Task: estimate the DFT (r2SCAN) result for Ba2 Ir1 O4 in P2/m.
Answer: mean distance from the Ba site to its 6 nearest neighbours 2.656 Å

Q: What does PBEsol+D3 give for Ca1 Hg1 K1 Sb1 in P-43m?
A: The computed band gap is 0.95 eV.

Task: estimate the HSE06+D3 result for F3 P1 S1 in Pmn21 (at p = 4 GPa).
Answer: electron effective mass 0.59 m_e

Task: estimate the rSCAN result for rhombohedral Se in R-3 (remark: doubtful).
Answer: hole mass (harmonic mean over directions) 1.259 m_e
As measured, Se (trigonal, P3121) has a hole mass of 1.4 m_e (density-of-states).

Q: What does MACE-MPA-0 (machine-learned potential) give for Ga4 In1 P1 Sb4 in I-4?
A: The volume is 28.7 Å³/atom.

Task: estimate the SevenNet-0 (machine-learned potential) result for H1 O1 Sc1 Se1 in P21/m.
Answer: volume 14.6 Å³/atom

Task: estimate the PET-MAD-S 1.6 (machine-learned potential) result for C1 W1 in P63/mmc.
Answer: formation energy 0.01 eV/atom
In the lab, C1 W1 (simple hexagonal metal sublattice, P-6m2) shows a formation enthalpy of -41 kJ/mol (298 K).

Q: What does DFT (r2SCAN) give for Ag3 Ga1 Sn4 Sr2 in P-4m2 (remark: doubtful)?
A: The density of states within about 0.2 eV of the Fermi level is 0.376 states/eV per atom.

Q: What does DFT (r2SCAN) give for Al3 N4 Y1 in R3m?
A: The density is 3.864 g/cm³, the mean distance to the nearest neighbour is 1.928 Å, the lattice constant a is 3.218 Å, the lattice constant c is 32.48 Å and the mean distance from the Y site to its 4 nearest neighbours is 2.179 Å.

Task: estimate the DFT (PBEsol) result for Ni1 Pd2 Ta1 in I4/mmm.
Answer: bulk modulus 242 GPa

Task: estimate the N12-SX result for Al1 As1 Ga2 P2 in I4/mmm.
Answer: density of states within about 0.2 eV of the Fermi level 0.352 states/eV per atom

Q: What does hybrid DFT (HSE06) give for C4 Hf3 N1 V2 in R3m?
A: The density of states within about 0.2 eV of the Fermi level is 0.216 states/eV per atom.

Q: What does DFT (r2SCAN) give for SrAu3Pb in P4/nmm?
A: The formation energy is -0.41 eV/atom.

Q: What does DFT (r2SCAN) give for As2 Ba1 Ge1 O8 in C2/m?
A: The computed smallest direct gap is 3.796 eV.

Q: What does DFT (PBEsol) give for Pb1 Se2 Te4 Zn5 in P3m1?
A: The formation energy is -0.39 eV/atom.

Task: estimate the rev-vdW-DF2 result for Al6 Cu5 in Immm.
Answer: density of states within about 0.4 eV of the Fermi level 0.277 states/eV per atom

Task: estimate the DFT (PBEsol) result for O3 Sb1 Sc1 in R3m (remark: without LO-TO splitting).
Answer: highest zone-center phonon 657 cm-1

Q: What does DFT (PBEsol) give for O5 Pr2 S2 Zr2 in I4/mmm (ε_biax = +1.5% in the (001) plane)?
A: The strain normal to the (001) plane is -1.338 %.

Q: What does DFT (PBEsol) give for orthorhombic ZnGeN2 in Pna21 (+2.25% uniaxial strain along [100])?
A: The volume is 11.5 Å³/atom.
In experiments on unstrained ZnGeN2 (Pna21), the volume is 11.40 Å³/atom (diffraction).

Q: What does hybrid DFT (HSE06) give for Li2 Mg1 S4 Si1 in I-4 (+2% (001) biaxial strain, out-of-plane dimension fixed)?
A: The computed smallest direct gap is 4.769 eV and the mean in-plane stress, positive in tension is 1.670 GPa.

Task: estimate the SG4 result for ScAuTe2 in R-3m (on the lattice of ScInTe2).
Answer: density of states within about 0.2 eV of the Fermi level 0.402 states/eV per atom and mean Fermi velocity 3.873 10⁵ m/s

Task: estimate the MACE-MPA-0 (machine-learned potential) result for Sc4RhCu3 in P4/mmm.
Answer: formation energy -0.47 eV/atom

Task: estimate the DFT (PBEsol) result for Ga2 La1 Si2 in P-3m1 (remark: without LO-TO splitting).
Answer: highest zone-center phonon 317 cm-1

Task: estimate the DFT (r2SCAN) result for Ba2 Mo1 O6 Ti1 in Fm-3m.
Answer: volume 13.0 Å³/atom

Q: What does MS-PBEl give for CsCl-type YSb in Pm-3m?
A: The density of states within about 0.2 eV of the Fermi level is 0.845 states/eV per atom.

Task: estimate the hybrid DFT (HSE06) result for C2 Si1 Sn1 Ti4 in P-6m2 (+1% axial strain along [11-20] at fixed cross-section).
Answer: density of states within about 0.2 eV of the Fermi level 0.309 states/eV per atom, energy relative to the unstrained cell 1.388 meV/atom and uniaxial stress, positive in tension 3.239 GPa

Q: What does DFT (PBEsol) give for N1 Y2 Zn1 in Cmcm?
A: The formation energy is -1.07 eV/atom.

Q: What does DFT (PBEsol) give for Li4CdN2 in C2/m (+2.4% biaxial strain in the (0001) plane) (remark: doubtful)?
A: The extinction coefficient at 589 nm is 0.701.

Q: What does DFT (PBEsol) give for V2CrB6 in P6/mmm?
A: The volume is 7.6 Å³/atom.

Task: estimate the DFT (PBEsol) result for Bi1 S3 Sc1 Se2 Sn2 in Cm.
Answer: computed band gap 0.36 eV

Q: What does DFT (r2SCAN) give for Ag1 Al2 Cu1 Hg4 in R-3m (same cell size and shape as Au4AgCuAl2)?
A: The density of states within about 0.2 eV of the Fermi level is 0.305 states/eV per atom.

Task: estimate the DFT (PBEsol) result for Cu1 Ge6 Pt3 in R-3m.
Answer: density of states within about 0.2 eV of the Fermi level 0.341 states/eV per atom